First-principles data

| crystal | symmetry | functional | volume [Å³ per atom] | lab value |
|---|---|---|---|---|
| Li1 N3 Si2 | Cmc2_1 | r2SCAN | 9.7 | - |
| rock-salt HgO | Fm-3m | r2SCAN+rVV10 | 14.1 | HgO (Imm2): volume = 16.13 Å³/atom (diffraction) |
| AuCu3-type YIn3 | Pm-3m | r2SCAN | 24.6 | volume = 24.33 Å³/atom (diffraction) |
| Zr2W3Si | P4332 | r2SCAN | 17.7 | - |